Simulation summary

Chevrel-phase Mo6SnS8, uniaxial strain ∥ [0001]: +1.6% by LDA → computed energy band gap 0.00 eV [expt.: unstrained Mo6SnS8 (R-3): band gap = 0 eV (a metal, no gap)]
KNa3Ga6 [I4mm], -1.5% biaxial strain in the (001) plane by r²SCAN (remark: doubtful: so small a gap may close between the k-points) → computed energy band gap 0.02 eV
TiMo3S6Se2, freestanding sheet, +1% in-plane biaxial strain by PBE (remark: doubtful: the gap is so narrow that the bands may be crossed or inverted) → computed energy band gap 0.03 eV
Ti2AlC MAX phase by LDA (VWN) → computed energy band gap 0.00 eV [expt.: band gap = 0 eV (MAX phase, a metal, no gap)]
Mg2TiSn3O10 [Cm, No. 8] by LDA → computed energy band gap 2.76 eV
Zr3GeO8 [Cmmm, No. 65], at the lattice parameters of Sn3GeO8 by WC → computed energy band gap 2.29 eV
ordered Al0.5Ga0.5As [P3m1, No. 156], at the lattice parameters of AlGaP2 by GW (G0W0@LDA) → computed energy band gap 1.64 eV
Na2LiSbO4 [P-6m2, No. 187], -0.5% (0001) biaxial strain by HSE03 → computed energy band gap 0.00 eV